Computed values

NiCuAl2 (space group No. 8) was studied in LAK (remark: doubtful: it includes the strain energy of another functional's geometry), where its formation energy equals -0.37 eV/atom.

Within DFT (PBE), RbCaInP2 (space group No. 115) is found to have a formation energy of -0.61 eV/atom.

Within DFT (PBEsol), BaCaSn2O6 (space group No. 123) is found to have a formation energy of -2.25 eV/atom.

MgGeZnO3 (space group No. 156) was studied in MACE-MPA-0 (machine-learned potential), where its formation energy equals -1.70 eV/atom.

Ti2MoN3 (space group No. 71) was studied in DFT (PBE), where its formation energy equals -1.20 eV/atom.

Within r2SCAN meta-GGA, W3Ti4MoSi8 (space group Pm) is found to have a formation energy of -0.39 eV/atom.

NbCu (space group No. 187) was studied in DFT (PBE), where its formation energy equals 0.24 eV/atom.

Within LAK, Ga2PN (space group P-4m2) is found to have a formation energy of -0.38 eV/atom.

Ca4Mn9O17 (space group No. 5) was studied in PBE+U, where its formation energy equals -2.38 eV/atom.

Within DFT (PBE), L12 Pt3Ga is found to have a formation energy of -0.43 eV/atom. Experimentally, it has a formation enthalpy of -165 kJ/mol (powder, direct synthesis calorimetry at 1373 K).

CeO2 (space group No. 141) was studied in MACE-MPA-0 (machine-learned potential), where its formation energy equals -3.47 eV/atom. Experiment gives CeO2 (Fm-3m) a formation enthalpy of -1089 kJ/mol (298 K).

Fe2CoPtB4 (space group No. 6) was studied in MACE-MPA-0 (machine-learned potential), where its formation energy equals -0.21 eV/atom.